DFT results

GFN1-xTB (tight binding) run on In3PAs2 (No. 156) finished: incompressibility = 58 GPa
LDA run on BiInS3, two-dimensional crystal finished: IP = 6.3 eV
PBEsol run on Fe3Ga3N4Cl4 (Imm2), +0.8% biaxial strain in the (001) plane finished: DOS within ~0.4 eV of E_F = 0.475 states/eV per atom, spin polarization near E_F = -20.46 %, largest single-site spin moment (m_max) = 3.362 μB, elastic strain energy = 0.793 meV atom⁻¹, half-trace of the in-plane stress tensor (compression negative) = 1.167 GPa
MACE-MPA-0 (machine-learned potential) run on Sb2AlNP2 (P3m1) (remark: doubtful: it relaxed to a cell whose proportions differ from the given one's by over 8%) finished: lowest zone-center optical phonon frequency (negative if imaginary) = 35.38 1/cm
PET-OMat-S (machine-learned potential) run on TiVCo2Si2 (Pmc21), +2.4% uniaxial strain along [001] finished: elastic strain energy = 4.349 meV atom⁻¹, uniaxial stress σ (positive in tension) = 4.756 GPa
MACE-MPA-0 (machine-learned potential) run on LiTi3S6 (No. 164) (remark: doubtful: it includes the strain energy of another functional's geometry) finished: ΔE_f = -1.3 eV atom⁻¹
PBE run on SrNi2As2 (No. 139), +1% (001) biaxial strain (remark: without LO-TO splitting) finished: highest phonon wavenumber at q = 0 (without LO–TO splitting) = 218 1/cm
PBEsol run on NbMoAs2 (No. 25), +2% (010) biaxial strain finished: maximum first-shell Mo–neighbour separation r_max = 2.568 Å, ε_⊥ (normal to the (010) plane) = -1.580 %
PET-OMat-S (machine-learned potential) run on PbHgZn2Te4 (No. 8) finished: ΔE_f = -0.3 eV atom⁻¹
GLLB-SC run on WMo3S8 (No. 44) finished: hole eff. mass (directional harmonic avg.) = 0.690 mₑ
PBEsol run on In2Cu (No. 225), +1.6% axial strain in the [001] direction finished: lowest zone-center optical phonon frequency (negative if imaginary) = 115.2 1/cm
PBE run on HfSn2S5Se, two-dimensional crystal, ε_biax = -2.4% in plane finished: E_vac − E_CBM = 5.3 eV
WC run on tetragonal hafnium dioxide finished: volume = 11 Å^3/atom [expt.: HfO2 (P21/c): volume 11.53 Å³/atom (diffraction)]
PBEsol run on Ti2Nb3CN4 (No. 71), -1.2% (010) biaxial strain finished: volume = 10 Å^3/atom
PBE run on SnSiO4 (C2221) finished: effective mass of electrons = 0.58 mₑ
PBEsol run on CoAlNi (No. 156) finished: total magnetic moment per atom = 0.0 μB/atom
LDA run on SrHfS3 (strontium hafnium sulfide) (No. 156) finished: volume = 22 Å^3/atom
LDA run on Y2Sc3N5 (No. 166) finished: ΔE_f = -2.2 eV atom⁻¹
SevenNet-l3i5+D3(BJ) (machine-learned potential) run on KH2PO3Te (No. 8) finished: ΔE_f = -1.4 eV atom⁻¹
PBE run on CaSnO3 (calcium tin oxide) (No. 160), P = 16 GPa finished: calculated lowest direct bandgap = 3.877 eV
MACE-MPA-0+D3(BJ) (machine-learned potential) run on LiOH (lithium hydroxide) (No. 129) finished: volume = 9 Å^3/atom [expt.: volume 9.08 Å³/atom (diffraction)]
PBE run on Au2AgSn (No. 38) finished: DOS within ~0.2 eV of E_F = 0.282 states/eV per atom
PET-OMat-S (machine-learned potential) run on Al8As7Sb (No. 25) finished: Hill-averaged shear modulus G_H = 37.80 GPa, aggregate Young's modulus Y (VRH) = 94.86 GPa, polycrystalline Poisson's ratio ν (Hill average) = 0.255, hardness (Vickers, empirical estimate) = 5.708 GPa, speed of sound (longitudinal, polycrystalline) = 5.590 km s⁻¹, polycrystalline transverse sound velocity = 3.206 km s⁻¹
SevenNet-l3i5+D3(BJ) (machine-learned potential) run on HgMg7S6Se2 (Cm) finished: lowest zone-center optical phonon frequency (negative if imaginary) = 26.64 1/cm
r²SCAN run on NbWTi2O8 (No. 6), -0.5% (001) biaxial strain finished: maximum first-shell W–neighbour separation r_max = 2.044 Å, ε_⊥ (normal to the (001) plane) = 0.617 %
PBEsol run on AlInGa2S6 (R3) finished: effective mass of electrons = 0.11 mₑ
PBEsol run on CrTaO4 (I41md), +3% biaxial strain in the (001) plane finished: total magnetic moment per atom = 0.5 μB/atom
PET-OMAD-S (machine-learned potential) run on SnTe (Pm-3m) finished: volume = 27 Å^3/atom [expt.: SnTe (Fm-3m): volume 31.11 Å³/atom (diffraction)]
PBE run on ScInGaAlS6 (No. 146), -1% (11-20) biaxial strain finished: volume = 20 Å^3/atom
LDA run on Sr3CoFe2O6 (No. 123) finished: calculated energy band gap = 0.0 eV
r²SCAN run on hexagonal potassium antimonide, P = 2 GPa finished: unit cell dimension a = 5.857 Å, c-axis lattice parameter = 10.30 Å, crystallographic density D_x = 2.594 g/cm³, mean distance to the closest neighbouring atom = 3.393 Å, min. Sb–1NN distance = 3.381 Å, maximum first-shell Sb–neighbour separation r_max = 3.785 Å [expt.: K3Sb (DO18, P63/mmc) at ambient pressure: a = 6.04, c = 10.71 Å; K3Sb (hexagonal, P63/mmc) at ambient pressure: density 2.35 g/cm³ (calculated density)]
MEAM (force field) run on 24R-silicon carbide, +1.2% (0001) biaxial strain finished: elastic strain energy = 5.014 meV atom⁻¹, half-trace of the in-plane stress tensor (compression negative) = 6.373 GPa